Computed values

Within SCAN, ZrIrCoAl (F-43m) ((001)-plane biaxial strain: -1.2%) is found to have a density of states within about 0.2 eV of the Fermi energy of 0.239 states/eV per atom, an average Fermi velocity of 5.230 10⁵ m/s, a spin polarization near the Fermi level of 99.79 % and a maximum local spin moment of 1.372 Bohr magnetons.
Within MS1, Ba2Ca3Bi2O2 (P-4m2) is found to have an atomic volume of 29.0 A^3/atom.
CuAgHgSnS4 (I-4) was studied in HSE06, where its computed direct band gap equals 0.871 eV.
Ta2AlC MAX phase (P63/mmc) (+1.2% biaxial strain in the (10-10) plane) was studied in r2SCAN, where its unit-cell parameter c equals 14.10 angstrom, its calculated density equals 11.51 g/cm^3, its mean nearest-neighbour distance equals 2.349 angstrom, its shortest Ta–X distance (X in the first shell) equals 2.175 angstrom, its maximum distance from Ta to its first-shell neighbors equals 2.188 angstrom and its perpendicular strain ε⊥ along the (10-10) normal equals -0.927 %. Experiment gives unstrained Ta2AlC (P63/mmc) c = 13.863 Å (powder, X-ray diffraction) and a density of 11.46 g/cm³.